{"compound": "covellite CuS", "space_group": "P63/mmc", "method": "r²SCAN0", "theoretical electronic band gap [eV]": 0.00}
{"compound": "TbPO4", "space_group": "I41/amd", "method": "revPBE", "remark": "4f levels left out", "theoretical electronic band gap [eV]": 5.83}
{"compound": "tetragonal Tl₆SeI₄", "space_group": "P4/mnc", "method": "HSEsol", "theoretical electronic band gap [eV]": 1.83, "experiment": "band gap = 1.86 eV (single crystal, indirect)"}
{"compound": "monoclinic Tl₂Hg₃S₄", "space_group": "C2/c", "system": "on the r2SCAN+rVV10 structure", "method": "r²SCAN0", "theoretical electronic band gap [eV]": 3.18, "experiment": "optical gap = 2.05 eV (at an unstated temperature)"}
{"compound": "orthorhombic LaGaO₃", "space_group": "Pnma", "method": "GGA-PBE", "theoretical electronic band gap [eV]": 3.34, "experiment": "band gap = 4.4 eV"}
{"compound": "orthorhombic RbY(TeO₃)₂", "space_group": "Pnma", "system": "on the r2SCAN structure", "method": "evGW0", "theoretical electronic band gap [eV]": 5.62}
{"compound": "tetragonal Cs₂Hg₆S₇", "space_group": "P4₂nm", "system": "on the r2SCAN+rVV10 structure", "method": "HISS", "theoretical electronic band gap [eV]": 1.91, "experiment": "band gap = 1.63 eV (tetragonal)"}
{"compound": "half-Heusler HfNiSn", "method": "r²SCANh", "theoretical electronic band gap [eV]": 0.77, "experiment": "band gap = 0.49 eV (roughly, above 200 K, from the activation of conduction, on a single crystal)"}
{"compound": "Tl2SnS3", "space_group": "C2/m", "method": "r²SCAN+D3", "theoretical electronic band gap [eV]": 1.14, "experiment": "band gap = 1.44 eV (monoclinic)"}
{"compound": "spinel CdCr₂O₄", "space_group": "Fd-3m", "system": "on the r2SCAN+U structure", "method": "G₀W₀@r²SCAN", "remark": "by VASP", "theoretical electronic band gap [eV]": 3.04}
{"compound": "rutile TiO₂", "space_group": "P4₂/mnm", "method": "r²SCANh", "theoretical electronic band gap [eV]": 3.10, "experiment": "band gap = 3.02 eV (rutile)"}
{"compound": "delafossite CuFeO2", "space_group": "R-3m", "method": "vdW-DF2", "theoretical electronic band gap [eV]": 0.00, "experiment": "band gap = 1.5 eV (delafossite)"}
{"compound": "α-Bi₂O₃", "method": "r²SCAN+D3", "theoretical electronic band gap [eV]": 2.70, "experiment": "band gap = 2.8 eV (approximate)"}
{"compound": "ZrTe3O8", "space_group": "Ia-3", "method": "HSE06+D3", "theoretical electronic band gap [eV]": 5.13}
{"compound": "cubic Cd₄As₂Br₃", "space_group": "Pa-3", "system": "on the r2SCAN+rVV10 structure", "method": "HSE", "theoretical electronic band gap [eV]": 1.89}
{"compound": "trirutile NiTa₂O₆", "method": "GGA-PBE", "theoretical electronic band gap [eV]": 1.46}
{"compound": "α-TeO2", "space_group": "P41212", "system": "on the r2SCAN structure", "method": "G₀W₀@PBE", "theoretical electronic band gap [eV]": 4.36, "experiment": "optical gap = 3.5 eV"}
{"compound": "orthorhombic Na₂SiO₃", "space_group": "Cmc2₁", "method": "r²SCAN0", "theoretical electronic band gap [eV]": 6.91}
{"compound": "rutile MgF₂", "system": "on the r2SCAN structure", "method": "r²SCANh", "theoretical electronic band gap [eV]": 9.16, "experiment": "optical gap = 11.8 eV (single crystal, approximate one-photon absorption edge)"}
{"compound": "monoclinic K₂Sn₂S₅", "space_group": "C2/c", "system": "on the r2SCAN+rVV10 structure", "method": "PBE0", "theoretical electronic band gap [eV]": 3.07, "experiment": "band gap = 2.36 eV (monoclinic)"}
{"compound": "tetragonal CsInCl₃", "space_group": "I4/m", "method": "r²SCANh", "theoretical electronic band gap [eV]": 2.88, "experiment": "optical gap = 3.0 eV (charge-ordered distorted double perovskite, 300 K, optical absorbance)"}
{"compound": "rhombohedral Rh₂O₃", "space_group": "R-3c", "system": "on the r2SCAN structure", "method": "G₀W₀@r²SCAN, plus r²SCAN's shift by spin-orbit coupling", "theoretical electronic band gap [eV]": 1.63, "experiment": "band gap = 1.4 eV (I)"}
{"compound": "cerussite (PbCO₃)", "method": "HSE06+D3", "remark": "D3 may have made this false", "theoretical electronic band gap [eV]": 4.69, "experiment": "band gap = 4.4 eV"}
{"compound": "cubic Gd₂O₃", "method": "r²SCAN0", "theoretical electronic band gap [eV]": 6.18, "experiment": "band gap = 5.3 eV (approximate)"}